First-principles data

matlockite (PbFCl) / LDA / volume: 19.0 Å³/atom [experiment: volume 20.31 Å³/atom (diffraction)]
cubic lithium (Li) (Fm3̄m) / r²SCAN / bulk modulus: 13 GPa [experiment: Li (phase not stated): bulk modulus 11.6 GPa (measurement temperature between 1 and 300 K)]
fcc cobalt / optB88-vdW / bulk modulus: 215 GPa [experiment: bulk modulus 182 GPa (300 K)]
rhombohedral Al3 Fe3 O4 S4 (R3m) / PBEsol / density of states within about 0.4 eV of the Fermi level: 0.480 states/eV per atom / spin polarisation near the Fermi level: -19.19 % / largest spin moment on one atom: 3.081 μB